Calculated properties

CSiO₄ (Cmmm)
functional: SevenNet-l3i5 (machine-learned potential)
remark: without LO-TO splitting
highest optical phonon frequency at Γ: 1782 1/cm

TiCl₄ (P2/c)
functional: PBE+D3(BJ)
remark: without LO-TO splitting
highest optical phonon frequency at Γ: 442 1/cm

Pb3Se2Te (P-3m1), -1.5% biaxial strain in the (0001) plane
functional: MACE-MPA-0 (machine-learned potential)
remark: without LO-TO splitting
highest optical phonon frequency at Γ: 170 1/cm

SrTiNi₂Bi₂ (R3m)
functional: PET-OMat-S (machine-learned potential)
remark: without LO-TO splitting
highest optical phonon frequency at Γ: 251 1/cm

Ga₂NP (P3m1), uniaxial [0001] strain of +1.2%
functional: PBEsol
remark: without LO-TO splitting
highest optical phonon frequency at Γ: 553 1/cm

α-MoSi2 (I4/mmm), -1.2% uniaxial strain along [001]
functional: PET-MAD-S 1.6 (machine-learned potential)
remark: without LO-TO splitting
highest optical phonon frequency at Γ: 442 1/cm
measured: unstrained MoSi2 (I4/mmm): highest zone-centre phonon 440 cm⁻¹ (Raman scattering)

CaSn₂Sb₂ (P3̄m1)
functional: PBE
remark: without LO-TO splitting
highest optical phonon frequency at Γ: 115 1/cm

hexagonal close-packed Os
functional: r2SCAN
remark: without LO-TO splitting
highest optical phonon frequency at Γ: 220 1/cm

GaLuO₃ (R3c)
functional: MACE-MPA-0+D3(BJ) (machine-learned potential)
remark: without LO-TO splitting
highest optical phonon frequency at Γ: 636 1/cm

SrZn3O4 (R-3m)
functional: rigid-ion Morse (force field)
remark: without LO-TO splitting
highest optical phonon frequency at Γ: 663 1/cm

InGa4Al3Sb8 (R3m)
functional: PET-MAD-S 1.6 (machine-learned potential)
remark: without LO-TO splitting
highest optical phonon frequency at Γ: 319 1/cm

Mo2S3Se (P3m1), +2.4% shear strain between [11-20] and [0001]
functional: PBE+D3(BJ)
remark: without LO-TO splitting
highest optical phonon frequency at Γ: 462 1/cm

InGaAlAs₃ (P3m1)
functional: PBE
remark: without LO-TO splitting
highest optical phonon frequency at Γ: 350 1/cm

ordered GaTe₀.₅Se₀.₅ (R3m)
functional: PBE+D3(BJ)
remark: without LO-TO splitting
highest optical phonon frequency at Γ: 288 1/cm

ε-FeSi (P2₁3), ε_biax = +1.6% in the (001) plane, all other strains zero
functional: SevenNet-l3i5 (machine-learned potential)
remark: without LO-TO splitting
highest optical phonon frequency at Γ: 371 1/cm
measured: unstrained FeSi (cubic B20, P213): highest zone-centre phonon 436 cm⁻¹ (Raman scattering)

TaBiV₂O₁₀ (Pm)
functional: CHGNet 0.3.0 (machine-learned potential)
remark: without LO-TO splitting
highest optical phonon frequency at Γ: 939 1/cm